Calculated properties

Rb2CoO3 in Cmce
functional: PBEsol
remark: not the ground state
volume: 18.1 Å³ per atom

Ba3LaRuZnO8 in Amm2
functional: SevenNet-0 (machine-learned potential)
volume: 15.8 Å³ per atom

ZnIn5Ga4 in C2/m, no. 12
functional: r²SCAN
volume: 22.2 Å³ per atom

HfMoSi in P-62m, no. 189
functional: PBEsol
volume: 16.1 Å³ per atom

Ti2VC2 in C2/m, no. 12
functional: PET-OMAD-S (machine-learned potential)
volume: 11.2 Å³ per atom

PbSnS2 in C2/m
functional: PBEsol
remark: doubtful: it relaxed to a cell whose proportions differ from the given one's by over 8%
volume: 24.6 Å³ per atom

BeCd3Te4 in P-43m, no. 215
functional: r²SCAN
volume: 31.7 Å³ per atom

CdGa2GeN4 in I-42m
functional: HSE06
volume: 12.2 Å³ per atom

InGa3As2P2 in Pmm2
functional: PBEsol
volume: 22.6 Å³ per atom

Ti2Ta2Co4Al5Ni3 in Cm, no. 8
functional: MACE-MPA-0 (machine-learned potential)
volume: 13.4 Å³ per atom

Fe2Ga2S5 in P6_3/mmc, no. 194
functional: rVV10
remark: not the ground state
volume: 19.1 Å³ per atom

TiAl2 in P6_3/mmc, no. 194
functional: PET-OMAD-S (machine-learned potential)
volume: 15.6 Å³ per atom
observed: TiAl2 (Cmmm): volume = 16.09 Å³/atom (diffraction)